| formula | space group | system | experiment | functional | remark | volume [Å³ per atom] |
|---|---|---|---|---|---|---|
| Cs6OI4 | R-3c | - | - | GGA-PBEsol | - | 48.1 |
| LiCdPtSn | F-43m | - | - | MACE-MPA-0 (machine-learned potential) | - | 17.9 |
| WMo | Cmmm | (001) plane strained biaxially by -1.5% | - | GGA-PBEsol | - | 15.3 |
| ScCu3Se3 | R-3 | (0001) plane strained biaxially by +3% | - | vdW-DF-cx | - | 19.2 |
| Rh2CoNiAl4 | P4/mmm | - | - | GGA-PBEsol | - | 12.4 |
| CoPt2NiSi4 | Pm | -1% uniaxial strain along [001] | - | GGA-PBEsol | - | 13.1 |
| MgCdO2 | R-3m | - | - | GGA-PBEsol | - | 11.2 |
| CsPbF2I | Pmmm | - | - | GGA-PBE | - | 32.3 |
| Co6PdNi | Pm | -1.5% biaxial strain in the (001) plane | - | EAM (force field) | - | 11.5 |
| WCo2Ni2Si7 | R3m | (0001) plane strained biaxially by -1% | - | GFN1-xTB (tight binding) | doubtful: it relaxed to a cell whose proportions differ from the given one's by over 8% | 15.3 |
| tantala | I4/mmm | - | Ta2O5 (Pmmm): volume = 12.73 Å³/atom (diffraction) | r²SCAN | - | 18.8 |
| RhPtAl2 | P4/mmm | -0.75% biaxial strain in the (001) plane | - | PW91 | - | 14.1 |
| Sc2Al3BN6 | P3m1 | - | - | MACE-MPA-0 (machine-learned potential) | - | 11.2 |
| PbSrTi2O6 | Fm-3m | - | - | GGA-PBEsol | - | 12.1 |
| MoGeSi | Cmmm | -2.4% uniaxial strain along [001] | - | GGA-PBE | - | 14.2 |
| Ga2AlN3 | Imm2 | - | - | PET-OMat-S (machine-learned potential) | - | 11.4 |